First-principles data

crystal & space group & method & result & observed \\
\hline
cubic GeO₂ & Pa3̄ & HSE06 & volume 8.6 Å³ per atom & GeO2 (P42/mnm): volume = 9.26 Å³/atom (diffraction) \\
orthorhombic Ca₂CoN₂Ni & Pmmm & r2SCAN & volume 14.8 Å³ per atom & - \\
trigonal CoGa₃Li₂Ni₆ & P3̄m1 & r2SCAN & shear modulus 57 GPa; Young's modulus 153 GPa & - \\
monoclinic AlNbO₃ & C2/m & r2SCAN & formation energy -2.86 eV per atom & - \\